DFT results

We ran PW91 on TiW in #123 (remark: doubtful: it includes the strain energy of another functional's geometry) and found that its ΔEf is 0.13 eV per atom. We ran GFN1-xTB (tight binding) on WMo₃S₈ in #187 (remark: doubtful: it relaxed to a cell whose proportions differ from the given one's by over 8%; without LO-TO splitting) and found that its top zone-centre optical mode is 444 cm^-1. When TiSnO₄ in #30 (-2.4% uniaxial strain parallel to [010]) is calculated with GGA-PBE, the lattice constant a is 5.144 Å, the unit-cell edge length b is 4.587 Å, the c-axis lattice parameter is 5.813 Å, the ρ_calc is 5.583 g/cc, the avg. NN distance rNN is 1.925 Å and the minimum distance from O to its nearest neighbors is 1.851 Å. We ran GGA-PBEsol on Ni in #194 (ferromagnetic configuration) and found that its atomic volume is 10.4 Å³/atom. In experiments on Ni (Fm-3m), the volume is 10.94 Å³/atom (diffraction). We ran HSE06@PBE on HfZrO₄ in #65 (+1.6% uniaxial strain parallel to [001]) and found that its calculated band gap is 5.66 eV. We ran HSE06@PBE on Ge₃N₄ in #220 and found that its calculated band gap is 2.98 eV. When Cs₂AgBiI₆ in #123 is calculated with r²SCAN, the atomic volume is 45.8 Å³/atom. When NbWHf₂O₈ in #71 is calculated with MACE-MPA-0 (machine-learned potential), the modulus of rigidity (Hill average) is 70.01 GPa, the E_VRH is 186.2 GPa, the Hill-averaged Poisson ratio is 0.330, the isotropic aggregate VP is 5.785 km s⁻¹, the polycrystalline transverse sound velocity is 2.915 km s⁻¹ and the Debye characteristic temperature from elastic data is 416.1 K. When Zr₂GeSn in #156 is calculated with PET-MAD-S 1.6 (machine-learned potential), the atomic volume is 24.0 Å³/atom. We ran r2SCANh on Mn₂TiMoO₇ in #8 and found that its magnetic moment is 0.91 Bohr magnetons per atom. We ran r2SCAN+rVV10 on Sn₂Pt₂S₇Se in #8 (-3% uniaxial strain parallel to [100]) and found that its electron effective mass m* is 0.48 m0. When Ga₂TeSe in #187 is calculated with PBE+D3(BJ) (remark: without LO-TO splitting), the top zone-centre optical mode is 297 cm^-1.